Calculated properties

At the r2SCAN+D3(BJ) level, Ba₂GaO₆Ta (Fm3̄m) (remark: doubtful) shows a mean electron mass of 1.22 electron masses. According to PBEsol, Nb₅O₁₂TaZr₂ (P1) (remark: doubtful) has a static permittivity of 15. According to N12, HfO₆Sn₂ (P3̄1m) (uniaxially strained by +2.4% along [0001]) has a static permittivity of 17. According to PBEsol, RbAlF4 (P4/mmm) has a volume of 14 Å³ per atom. When it is measured, the volume is 14.07 Å³/atom (diffraction). According to PET-OMAD-S (machine-learned potential), Ag₂Pb₂S₃ (C2/m) has a bulk modulus of 35 GPa. According to r2SCAN, Mg2Cd2Sn2Se5S (Cm) (remark: doubtful) has a mean electron mass of 0.25 electron masses. At the PBEsol level, CoLaSi₃ (I4mm) shows a volume of 16 Å³ per atom. At the r2SCAN level, LiBC (P-6m2) shows a volume of 8 Å³ per atom. According to PBEsol, bismuth oxytelluride (I4/mmm) (+1.6% equibiaxial strain in (110), other strain components zero) (remark: without LO-TO splitting) has a top optical phonon of 389 cm⁻¹. According to r2SCAN, Ca2Pt5AuAl4 (Cmmm) (-0.75% uniaxial strain along [001]) has a volume of 18 Å³ per atom. At the PET-MAD-S 1.6+D3(BJ) (machine-learned potential) level, Al₂AsGa₂P₂Sb (Pmm2) shows an energy of formation of -0.4 eV per atom. According to WC, BeCdP₄SiSn (I4̄) has a calculated band gap of 0.7 eV. According to r2SCAN, NiAs-type ScTe (P63/mmc) has a lattice constant a of 4.165 Å, a lattice constant c of 6.871 Å, a density of 5.552 g/cm³ and a mean distance to the nearest neighbour of 2.955 Å. In the lab, it shows a = 4.13, c = 6.749 Å (NiAs type) and a density of 5.65 g/cm³ (hexagonal, 298 K). According to r2SCAN+SOC, Ag₃AuSe₂ (R32) (uniaxially strained by -1% along [112̄0]) has a volume of 22 Å³ per atom. As measured, unstrained Ag3AuSe2 (I4132) has a volume of 20.62 Å³/atom (diffraction). At the r2SCAN level, LiIr2Ge2 (I4/mmm) shows a bulk modulus of 129 GPa. At the HISS+SOC level, Pd₂Si₂TaTi (Amm2) shows a density of states within about 0.2 eV of the Fermi level of 0.412 states/eV per atom. According to PBEsol+D3, GaPS₂Se₂ (P1) has a mean electron mass of 0.94 electron masses. According to SevenNet-l3i5 (machine-learned potential), Cu₂GaMg (P4/mmm) (remark: doubtful: it relaxed to a cell whose proportions differ from the given one's by over 8%) has a lowest optical phonon at the zone centre (negative if imaginary) of 110.0 cm⁻¹. According to HSE06, Ga₅RhSc (P4/mmm) has a bulk modulus of 104 GPa. According to rVV10, ZrMoS3Te (P3m1) (remark: doubtful: two programs disagree under rVV10) has a net moment of 0.1 μB per atom. At the PET-OMat-S (machine-learned potential) level, AlGaIn₃N₅ (R3m) (+3% equibiaxial strain in (101̄0), other strain components zero) shows a lowest optical phonon at the zone centre (negative if imaginary) of 61.56 cm⁻¹. According to r2SCAN, CdMg₃S₂Te₂ (Pm) (+1.5% equibiaxial strain in (001), other strain components zero) has a mean distance to the nearest neighbour of 2.567 Å, a shortest distance from Te to its first shell of neighbours of 2.747 Å and a longest distance from Te to its first shell of neighbours of 2.822 Å. At the PET-OMat-S (machine-learned potential) level, Al₅InN₄Sb₂ (R3) (remark: without LO-TO splitting) shows a top optical phonon of 776 cm⁻¹. At the r2SCAN level, GaIn₂P₃ (I4̄m2) (-2.25% equibiaxial strain in (001), other strain components zero) shows a mean distance to the nearest neighbour of 2.431 Å, a shortest distance from Ga to its first shell of neighbours of 2.364 Å and a longest distance from Ga to its first shell of neighbours of 2.364 Å. According to PBEsol, AsB₅Bi₂P₂ (C2) (pressurized to 10 GPa) (remark: without LO-TO splitting) has a top optical phonon of 814 cm⁻¹. According to HSE06, CrFeCoGaC (Pmmm) (remark: doubtful) has an energy of mixing from CrCo2GaC and CrFe2GaC in the P4/mmm structure of -7.610 meV/atom. According to r2SCAN, AlB2-type yttrium diboride has a resistivity times mean free path, ρλ (along c) of 14.95 10⁻¹⁶ Ω m². At the MACE-MPA-0 (machine-learned potential) level, BaGa₃La₂ (P4/mmm) (cell parameters taken from CaLa₂Ga₃) shows a lowest optical phonon at the zone centre (negative if imaginary) of 64.61 cm⁻¹. According to HSE06, LaAgN (P4/nmm) has an elastic constant C33 of 139.2 GPa, an elastic constant C44 of 46.43 GPa, a Poisson's ratio (Hill average) of 0.256, a longitudinal speed of sound in a polycrystal of 4.532 km/s, a transverse speed of sound in a polycrystal of 2.595 km/s and an elastic Debye temperature of 322.9 K. At the PBEsol level, LaCo2In2B (P4/mmm) shows a transverse speed of sound in a polycrystal of 2.859 km/s and an elastic Debye temperature of 369.1 K. According to r2SCAN, LaSc2LuO6 (P3m1) (on the lattice of LaY2LuO6) has a static permittivity of 38. According to HSEsol, BaHfLaO₆Sr (Cm) (remark: doubtful: a missing or small moment may come from starting with too little spin, or none) has a density of states within about 0.4 eV of the Fermi level of 0.678 states/eV per atom.